First-principles data

MnNiS4 (C2/m), two-dimensional (2D) nanosheet, 1-layer-thick film; r2SCAN; net magnetic moment μ 0.5 μ_B/atom
Sr4BiTe2Br (I4/mmm); MACE-MPA-0+D3(BJ) (machine-learned potential); elastic stiffness constant C44 14.44 GPa; Poisson's ratio (Hill) 0.264; isotropic aggregate VP 3.511 km s⁻¹; aggregate shear-wave velocity VS 1.990 km s⁻¹; θD^el 199.1 K
HfRhPdSn (F-43m), neutral Hf vacancy, 32-atom cell; rMS-RPBEl; D(E) averaged from about 0.4 eV below to about 0.4 eV above EF 0.592 states/eV per atom
CoPd2Ni(11-20) slab (R3m), 4.0 Å thin film; r2SCAN; D(E) averaged from about 0.2 eV below to about 0.2 eV above EF 0.712 states/eV per atom; spin polarization near the Fermi level -52.85 %; maximum site-projected spin moment 2.214 μ_B
BaPd2Ga (P63/mmc), (10-10) surface, 7.6 Å film; HSEsol; calculated band gap 0.0 eV
GaAl4P2As3 (Cm), Ge replacing Al (site 3 of 4), on 1 of 12 sublattice sites; HSE06 (remark: doubtful: it includes the strain energy of another functional's geometry); substitution energy 2.4 eV
YHfTiRh3 (I4/mmm); PBEsol; formation enthalpy -0.8 eV per atom
Ga3AlP4 (I212121), neutral antisite Ga on the Al sublattice, 32-atom supercell; r2SCANh; calculated widest DOS gap near the Fermi level EF 2.360 eV; calculated HOMO-LUMO energy gap ΔEHL 2.360 eV
HgCrF6 (R-3); revPBE0 (remark: doubtful); calculated widest DOS gap near the Fermi level EF 3.692 eV
plumbic oxide (I4/m); r2SCAN; atomic volume 18 Å³ per atom [observed: PbO2 (P42/mnm): volume = 13.88 Å³/atom (diffraction)]
CdGa2SnO6 (C2/c), Bi substituting for Sn, 1 in 4; r2SCAN; substitution energy 2.8 eV
InGaSeTe (P3m1), two-dimensional (2D) nanosheet, 1-layer-thick film; rVV10; formation enthalpy -0.3 eV per atom